Calculated properties

r²SCAN gives CaGe₂O₅ (Pbam) a mean atomic volume of 10.8 Å³/atom. Experimentally, CaGe2O5 (P1) has a volume of 11.28 Å³/atom (diffraction). r²SCAN predicts that Zn₉In(CN₂)₁₀ (P1) (spin polarization neglected) has a mean atomic volume of 13.2 Å³/atom. r²SCAN predicts that CdZnSeS (Pca2₁) has a mean atomic volume of 24.0 Å³/atom. r²SCAN gives Mg₂HfTiN₄ (I4̄m2) a mean atomic volume of 10.4 Å³/atom. r²SCAN gives Mg₇Cd₃O₁₀ (P4/mmm) a mean atomic volume of 10.7 Å³/atom. HSE gives CuMn15Se15I (Cm) a mean atomic volume of 26.0 Å³/atom. r²SCAN gives Mn₃Ga₄ (C2/m) a mean atomic volume of 15.5 Å³/atom. r²SCAN+rVV10 gives Zn₉In₁₄Te₆Se₂₄ (C2) a mean atomic volume of 28.4 Å³/atom.